Computed values

trigonal AlCaHSi (space group #156) was studied in r²SCAN+rVV10, where its calculated smallest valence-to-conduction band separation at the same k-point equals 1.45 eV. Within r²SCAN+U+rVV10, rhombohedral Cr2O3 (space group #167) is found to have an average volume per atom of 9.6 Å³/atom. When Cr2O3 (R-3c) is measured, the volume is 9.64 Å³/atom (diffraction). tetragonal CsMn2Sb2 (space group #139) was studied in PBE, where its magnetic moment equals 0.00 μB per atom. monoclinic F7Fe2Tl (space group #4) was studied in r²SCAN+U, where its largest site-resolved magnetic moment equals 4.08 Bohr magnetons and its net magnetization equals 0.00 T. Within HSE06, orthorhombic CdGeN2 (space group #33) is found to have a calculated E_gap of 2.24 eV. Within r²SCAN, tetragonal AgPt2Sm2 (space group #127) is found to have a crystallographic density D_x of 11.81 g cm⁻³, a decomposition energy (negative if stable) of 36 meV/atom and a density of states at the Fermi level of 0.54 per eV per atom. monoclinic FeSSb (space group #14) was studied in r²SCAN, where its shear modulus G equals 105 GPa and its Young's modulus E equals 247 GPa. Within r²SCAN, monoclinic Cs4O11Pu3 (space group #12) is found to have an average volume per atom of 19.7 Å³/atom. Within r²SCAN+U fit to orders, CdGaCrF5 (space group Pmmm) (transition: Néel) is found to have a Curie-Weiss temperature from energy mapping of -131 K, a spin-wave bandwidth from exchange constants fitted to magnetic orderings of 14 meV and a magnon speed from a fit to the energies of magnetic configurations of 8.7 km/s. Within r²SCAN, orthorhombic AgNO2 (space group #44) is found to have an average volume per atom of 13.4 Å³/atom. Experimentally, AgNO2 (Imm2) has a volume of 14.10 Å³/atom (diffraction). Within r²SCAN+U, hexagonal CrLaO4 (space group #180) (gap: HSE06, wavelength: 589, thickness: 500) is found to have a calculated Kane energy E_P of the lowest direct interband transition of 0.00 eV. triclinic Cl3IN3Zr3 (space group #2) was studied in HSE06, where its calculated E_gap equals 1.81 eV. Within PBEsol+DMFT at 600 K with U = 8.5 eV, K2NiF4-type CrO4Sr2 (u: 8.5, double counting: following, kelvin: 600) is found to have a relative DMFT spectral weight of the magnetic ions at the poorer gap edge (taken as 0 for no gap or a gap set by a wide band) of 0.0 %. orthorhombic ClCsF4 (space group #71) was studied in r²SCAN+rVV10, where its magnetic moment equals 0.00 μB per atom. rhombohedral Li4Sn (space group #166) was studied in r²SCAN, where its crystallographic density D_x equals 2.71 g cm⁻³, its energy of cohesion equals 2.30 eV/atom and its density of states at the Fermi level equals 0.192 per eV per atom. Within r²SCAN, orthorhombic MgMn3P3Sc2 (space group #38) is found to have a magnetic moment of 1.08 μB per atom. Within r²SCAN+U, CrReO3F3 (space group P1) is found to have a crystallographic density D_x of 5.68 g cm⁻³. monoclinic Nb2O3 (space group #15) was studied in r²SCAN+D4, where its magnetic moment equals 0.00 μB per atom. Within r²SCAN+U, rhombohedral F6TiV (space group #148) is found to have a ΔH_f of -3.45 eV/atom. Within r²SCAN, trigonal F6K2Sn (space group #164) is found to have a magnetic moment of 0.00 μB per atom. Within r²SCAN+rVV10, orthorhombic RaS3Ti (space group #20) is found to have a magnetic moment of 0.00 μB per atom. cubic Ba7Co4Li4O17 (space group #215) was studied in r²SCAN+U, where its crystallographic density D_x equals 4.54 g cm⁻³ and its decomposition energy (negative if stable) equals 121 meV/atom. Within r²SCAN, Tl4Cd3F12 (space group R-3m) is found to have an average volume per atom of 18.0 Å³/atom. cubic Al2LiSc (space group #216) was studied in PBE, where its magnetic moment equals 0.00 μB per atom. tetragonal MnO2Zn (space group #122) was studied in r²SCAN+U, where its crystallographic density D_x equals 5.05 g cm⁻³ and its decomposition energy (negative if stable) equals 15 meV/atom. Within r²SCAN+rVV10 with independent particles and HSE06's gap, at 589 nm, orthorhombic CuLuPbS3 (space group #63) (gap: HSE06, wavelength: 589, thickness: 500) is found to have a refractive index n at 589 nm (below the direct band gap) of 3.16 and a refractive-index anisotropy Δn at 589 nm (when below the direct energy gap) of 0.110. CuCoSnS4 (space group Imma) was studied in r²SCAN, where its crystallographic density D_x equals 4.92 g cm⁻³, its decomposition energy (negative if stable) equals 3 meV/atom and its energy of cohesion equals 3.88 eV/atom. Within r²SCAN, tetragonal H7Mg2Mn (space group #102) (no spin) is found to have a calculated smallest valence-to-conduction band separation at the same k-point of 2.42 eV. Within r²SCAN+rVV10, tetragonal BiClO2Pd (space group #99) is found to have a ΔH_f of -0.91 eV/atom. Within r²SCAN+rVV10, hexagonal MgMn4Te5 (space group #194) is found to have a largest site-resolved magnetic moment of 4.41 Bohr magnetons, a net magnetization of 0.00 T and an energy advantage of parallel spin alignment over the best alternative arrangement of -125 meV per magnetic atom. rhombohedral Nb3Sn2Ti3 (space group #155) was studied in PBE, where its magnetic moment equals 0.05 μB per atom. Within HSE06, triclinic Ca2Hf3O13Ta2 (space group #1) is found to have a calculated E_gap of 5.32 eV.